DFT results

compound; symmetry; experiment; theory; E_form [eV atom⁻¹]
tetragonal HgMgTe2; I-42d, #122; -; DFT (r2SCAN); -0.62
triclinic TiCuO3; P-1, #2; -; r2SCAN+U; -2.27
rhombohedral Sn2CdAs2; R-3m, #166; -; r2SCAN+rVV10; 0.03
hexagonal HgKSb; P63/mmc, #194; -; r2SCAN+rVV10; -0.45
chalcopyrite AlCuSe2; -; -; DFT (r2SCAN); -0.75
tetragonal In5CdTm2; P4/mmm, #123; -; DFT (r2SCAN); -0.47
orthorhombic TaCuK2Se4; Fddd, #70; -; r2SCAN+rVV10; -1.09
double perovskite WNiBa2O6; -; -; DFT (r2SCAN); -2.63
rhombohedral BaSb2B2O7; R32, #155; -; DFT (r2SCAN); -2.27
orthorhombic MgK2S2; Ibam, #72; -; DFT (r2SCAN); -1.52
hexagonal Bi2MnZr6; P-62m, #189; -; r2SCAN+rVV10; -0.36
hexagonal CuAs; P63/mmc, #194; -; DFT (r2SCAN); 0.06
orthorhombic NiY2RaO5; Immm, #71; -; DFT (r2SCAN); -3.01
tetragonal Pd5MnS; P4/mmm, #123; -; DFT (r2SCAN); -0.36
monoclinic MnSb4O12; P2, #3; -; r2SCAN+U; -1.50
ZrTa2C3; P-3m1; -; DFT (r2SCAN); -0.81
rhombohedral NiCa2Si; R3m, #160; -; DFT (r2SCAN); -0.46
SrLaIr; P21/m; -; DFT (r2SCAN); -0.51
trigonal BiTe; P-3m1, #164; formation enthalpy = -34 kJ/mol (298 K, EMF of concentration cells); r2SCAN+D4; -0.22
rhombohedral AlZnPSe; R3m, #160; -; r2SCAN+rVV10; -0.77
monoclinic GaK3Te3; P21/c, #14; -; DFT (r2SCAN); -1.06
rhombohedral ReIn6O12; R-3, #148; -; DFT (r2SCAN); -1.79
monoclinic InRb2Ge4As7; Cm, #8; -; r2SCAN+rVV10; -0.26
monoclinic Sc5GeS5; C2/m, #12; -; DFT (r2SCAN); -1.98